DFT results

Task: estimate the DFT (PBE) result for tetragonal Rh$_3$Sn intermetallic [P4/mmm].
Answer: atomic volume 15.5 Å3/atom

Q: What does r2SCAN meta-GGA give for La3MgO [Pm-3m]?
A: The atomic volume is 26.9 Å3/atom.

Task: estimate the DFT (PBE) result for tetragonal strontium nitride (SrN$_2$) [I4/mmm].
Answer: atomic volume 15.5 Å3/atom

Q: What does r2SCAN meta-GGA give for tetragonal Cu2ZnTiS4 [No. 111]?
A: The atomic volume is 20.8 Å3/atom.

Task: estimate the r2SCAN meta-GGA result for RbNaMn2P2 [P4/nmm].
Answer: atomic volume 21.9 Å3/atom

Task: estimate the DFT (PBE) result for half-Heusler HfIrAs [F-43m].
Answer: atomic volume 19.3 Å3/atom

Q: What does DFT (PBE) give for tetragonal lithium gallium oxide (LiGaO$_2$) [P4/mmm]?
A: The atomic volume is 8.7 Å3/atom.
In experiments on LiGaO2 (Pna21), the volume is 10.75 Å³/atom (diffraction).

Task: estimate the r2SCAN+rVV10 result for Mn3Se2S [Cmcm].
Answer: atomic volume 18.6 Å3/atom